Simulation summary

GFN1-xTB (tight binding) predicts that InAl₅As₃P₃ [P3m1, #156] (uniaxially strained by -0.75% along [11-20]) has a mean atomic volume of 22 Å^3/atom.
r2SCAN+rVV10 predicts that SnPbC₂ [P3m1, #156] has a mean atomic volume of 18 Å^3/atom.
DFT (r2SCAN) gives Ag₂CdSiSe₂Te₂ [C2, #5] a mean atomic volume of 28 Å^3/atom.
DFT (r2SCAN) gives LaV₂Si₂C [P4/mmm, #123] a mean atomic volume of 15 Å^3/atom.
SCAN predicts that B2 CaTe (at 0.5 GPa) has a mean atomic volume of 30 Å^3/atom. As measured, CaTe (Fm-3m) at ambient pressure has a volume of 31.93 Å³/atom (diffraction).
DFT (PBEsol) predicts that MnFePtNi₅ [Amm2, #38] (uniaxially strained by +1% along [100]) has a mean atomic volume of 11 Å^3/atom.
MACE-MPA-0 (machine-learned potential) predicts that Lu₃AlTe₆ [R-3, #148] has a mean atomic volume of 32 Å^3/atom.
DFT (LDA) predicts that NbWMoS₆ [P3m1, #156] has a mean atomic volume of 17 Å^3/atom.
DFT (r2SCAN) predicts that In₃Ga₅Sb₅As₃ [Pmm2, #25] (+0.5% biaxial strain parallel to (100)) has a mean atomic volume of 29 Å^3/atom.
rev-vdW-DF2 gives TiSe₂ [R-3m, #166] (at 2 GPa) a mean atomic volume of 22 Å^3/atom. In the lab, TiSe2 (P-3m1) at ambient pressure shows a volume of 21.80 Å³/atom (diffraction).
DFT (r2SCAN) predicts that Zr2PdMn3Al2 [P3m1] has a mean atomic volume of 17 Å^3/atom.
r2SCAN+D3(BJ) predicts that C₆H₄Br₂O₂S [Pc, #7] has a mean atomic volume of 14 Å^3/atom.
PET-OMat-S+D3(BJ) (machine-learned potential) predicts that C₂Br₆Se [P2₁/m, #11] (at 3 GPa) has a mean atomic volume of 25 Å^3/atom.
MACE-MPA-0 (machine-learned potential) gives CaAlBr₆ [Fm-3m, #225] a mean atomic volume of 40 Å^3/atom.
vdW-DF2 gives SnTaS₂Te₂ [P3m1, #156] (remark: doubtful: this method may have relaxed the cell to another structure than the given one) a mean atomic volume of 29 Å^3/atom.
hybrid DFT (HSE06) gives MgAg₂GeSe₄ [Ama2, #40] a mean atomic volume of 26 Å^3/atom.